Simulation summary

- β-zinc metaphosphate, +0.5% [010] uniaxial strain: PET-OMat-S (machine-learned potential) E(ε) − E(0) 0.079 meV per atom, uniaxial normal stress (compression negative) 0.348 GPa
- HfZrSn2S8 in C2/m, +0.5% uniaxial strain along [010]: DFT-r2SCAN cell length a 12.78 Å, length of lattice vector b 7.380 Å, cell length c 7.340 Å, density ρ 4.449 g/cm3, average nearest-neighbour interatomic distance 2.554 Å, shortest bond length from Zr to its first coordination sphere 2.569 Å
- L12 Pd3Sn in Pm-3m: PET-OMat-S (machine-learned potential) aggregate compressional wave velocity VP 4.473 km/s, speed of sound (shear waves, polycrystal) 2.258 km/s, θD from elastic constants 296.1 K
- Ca3Mn4BiO12 in Pm: DFT-r2SCAN net magnetization 0.65 Bohr magnetons per atom
- Se5S in P1: GW (G0W0 from PBE) computed minimum direct band gap 1.977 eV
- Li2NbSbO6 in R3, R3 ordered phase, 54% dissimilar pairs: SevenNet-0 (machine-learned potential) ΔE relative to the R3 ordered structure (46% unlike pairs) 16.61 meV per atom
- CdSc2S4 in P1: DFT-PBE (remark: doubtful: it includes the strain energy of another functional's geometry) energy relative to the ordered I-4 structure 11.70 meV per atom
- TiMoSi4 in F222: DFT (LDA) density of electronic states g(E) within roughly 0.2 eV on either side of the Fermi level 0.369 states/eV per atom
- L12 Pt3Sn, ε_biax = -2.25% in the (110) plane, all other strains zero: DFT-PBEsol lowest ω_opt(Γ) (< 0 if imaginary) 98.51 cm^-1
- Rb2SiF6 (rubidium hexafluorosilicate) in Fm-3m, +1% axial strain along [111] at fixed cross-section: DFT-PBEsol computed band gap 7.24 eV
- WMoTe4 in P-3m1, +1.6% biaxial strain in the (0001) plane: DFT (LDA) reciprocal of the direction-averaged inverse hole effective mass 1.346 m_0
- Al4SbAs3 in P-43m: DFT-PBE (remark: without LO-TO splitting) highest phonon wavenumber at q = 0 (without LO–TO splitting) 376 cm^-1
- α-titanium in P63/mmc: PET-OMAD-S (machine-learned potential) (remark: without LO-TO splitting) highest phonon wavenumber at q = 0 (without LO–TO splitting) 225 cm^-1
- TlInP2 in R3m: MACE-MPA-0 (machine-learned potential) (remark: without LO-TO splitting) highest phonon wavenumber at q = 0 (without LO–TO splitting) 309 cm^-1
- Pt4GeSi3 in Pmn21, (010) in-plane biaxial strain of +3.6%: DFT-PBEsol cell length a 7.527 Å, length of lattice vector b 5.748 Å, cell length c 5.832 Å, density ρ 12.34 g/cm3, average nearest-neighbour interatomic distance 2.430 Å, shortest bond length from Ge to its first coordination sphere 2.505 Å
- Li2SrSnS4 in I-42m, at 3 gigapascals: DFT-PBEsol reciprocal of the direction-averaged inverse hole effective mass 0.707 m_0
- HgVF6 in P42/mcm: PBE+U heat of formation -2.50 eV per atom
- Au10CdSn in C2: SevenNet-l3i5 (machine-learned potential) volume 18.8 Å³ per atom
- TiPtSi in F-43m, +1% axial strain along [001] at fixed cross-section: DFT-PBE average nearest-neighbour interatomic distance 2.562 Å, shortest bond length from Pt to its first coordination sphere 2.562 Å, d_max from Pt to its first coordination shell 2.562 Å
- PbSnSb2 in R3m: PBE+D3 heat of formation 0.12 eV per atom
- Cd2SSe in P3m1, (0001) in-plane biaxial strain of -3%: DFT-PBEsol lowest ω_opt(Γ) (< 0 if imaginary) 33.78 cm^-1
- Si (silicon) in Ia-3, (001) in-plane biaxial strain of +1.5%: DFT-PBE volume 18.9 Å³ per atom; vs observed: unstrained Si (Ia-3): volume = 18.26 Å³/atom (diffraction)
- Zn5Ge in R32, +2.25% biaxial strain in the (0001) plane: DFT-PBE volume 16.9 Å³ per atom
- Ta5C6 in P63/mcm: DFT-PBEsol volume 11.7 Å³ per atom
- TiS2 (titanium disulfide) in P-3m1, using the SnS2 cell parameters: PBE+D3(BJ) computed minimum direct band gap 0.266 eV
- KSbN2O8 in R-3, +3% biaxial strain in the (0001) plane: DFT-PBE perpendicular strain ε⊥ along the (0001) normal -3.070 %
- Ti2W5 in Fmmm, +1.5% uniaxial strain along [001], other dimensions held: DFT-PBEsol average nearest-neighbour interatomic distance 2.737 Å, shortest bond length from W to its first coordination sphere 2.735 Å, d_max from W to its first coordination shell 2.770 Å
- LaRe3Si2 in P6/mmm: DFT (LDA) (remark: doubtful) density of electronic states g(E) within roughly 0.2 eV on either side of the Fermi level 0.732 states/eV per atom
- BaSrHf2O6 in Fm-3m: SevenNet-l3i5 (machine-learned potential) lowest ω_opt(Γ) (< 0 if imaginary) -107.7 cm^-1
- KYAg10 in P6/mmm, +1.6% axial strain along [1-100] at fixed cross-section: DFT-PBEsol average nearest-neighbour interatomic distance 2.851 Å, shortest bond length from K to its first coordination sphere 3.207 Å, d_max from K to its first coordination shell 3.632 Å
- CdZnS2 in P3m1: PET-OMAD-S+D3(BJ) (machine-learned potential) lowest ω_opt(Γ) (< 0 if imaginary) 49.23 cm^-1
- In2PSb in P3m1: DFT-PBE lowest ω_opt(Γ) (< 0 if imaginary) 39.35 cm^-1